Formula & Space group & Case & Functional & Calculated E_gap [eV] & experimental value \\
\hline
rhombohedral CaLa2Ir & R3m, no. 160 & at a pressure of 2 GPa & HSE06 & 0.00 & - \\
BaMgAg2 & R-3m & - & HSE03 & 0.00 & - \\
Ca2MgS3 & Cc & on the lattice of Ca2MgSe3 & HSE06 & 3.97 & - \\
cubic HfNb & Fd-3m, no. 227 & - & LDA (VWN) & 0.00 & HfNb (phase not stated): band gap 0 eV (a metal, no gap) \\
GaAl2N3 & P3m1 & -3% uniaxial strain along [0001] & PBEsol & 3.00 & GaAl2N3 (alloy, P63mc): band gap 4.87 eV (film, optical transmittance and reflectance) \\
monoclinic PbZn4Te2Se3 & Cm, no. 8 & - & PBEsol & 1.30 & - \\
Hf3VCN2 & I4mm & - & HSE06 & 0.00 & - \\
orthorhombic NiSn & Pmmn, no. 59 & - & HSE06 & 0.00 & - \\
Rb2BiSbO4 & C2 & -1.5% uniaxial strain along [100] & HSE06 & 3.03 & - \\
trigonal Al2PAs & P3m1, no. 156 & ε_[0001] = -1.5%, uniaxial & r²SCAN & 2.03 & - \\
orthorhombic ZrTiIr & Imma, no. 74 & - & PBEsol+DMFT & 0.00 & - \\
hexagonal Ta4Ni3 & P6/mmm, no. 191 & - & HSE06 & 0.00 & - \\